First-principles data

CoErB (P4/nmm, #129) was studied in r²SCAN, where its bulk modulus K equals 98 GPa. Measurements on TiB (Pnma) find a volume of 10.67 Å³/atom (diffraction). Within r²SCAN, TiB (Pnma) is found to have an average volume per atom of 10.6 Å³ per atom. Cr₅Si (Cmmm, #65) was studied in GGA-PBEsol, where its average volume per atom equals 11.2 Å³ per atom. When Tl2MnSnTe4 (I-42m) is measured, the volume is 31.72 Å³/atom (175 K, diffraction). Within r2SCAN+rVV10, Tl2MnSnTe4 (I-42m) is found to have an average volume per atom of 32.1 Å³ per atom. Li₂SbSe₃ (P-1, #2) was studied in r²SCAN, where its average volume per atom equals 24.9 Å³ per atom. SrBa₂TeO₆ (R-3, #148) was studied in r²SCAN, where its average volume per atom equals 15.9 Å³ per atom. Within r²SCAN, CaScMn4Si4 (P4/mmm) is found to have a ρ_calc of 4.20 g/cm3, an energy above the lowest-energy combination of other phases of 39 meV atom⁻¹, a cohesion energy of 4.27 eV/atom and a N(EF) of 0.59 per eV per atom. Within r²SCAN, CuMgAs (P4/nmm, #129) is found to have a bulk modulus K of 87 GPa. Within r²SCAN, InNbHfC (P-3m1, #164) is found to have a shear elastic modulus of 106 GPa and a Young's modulus E of 258 GPa. The (100) surface of Mn2Co3Si (Cmmm) was studied in r²SCAN, where its specific surface energy equals 2.29 J m⁻². Within r²SCAN, LiTiO2 (I41/amd) is found to have an average volume per atom of 8.6 Å³ per atom. L10 NiFe was studied in PBEsol+DMFT at 600 K with a fixed double counting, paramagnetic, where its Eg (DMFT, paramagnetic) equals 0.0 eV, its largest instantaneous local magnetic moment along one axis from DMFT equals 2.56 μB and its long-lived local magnetic moment (DMFT) equals 2.19 μB.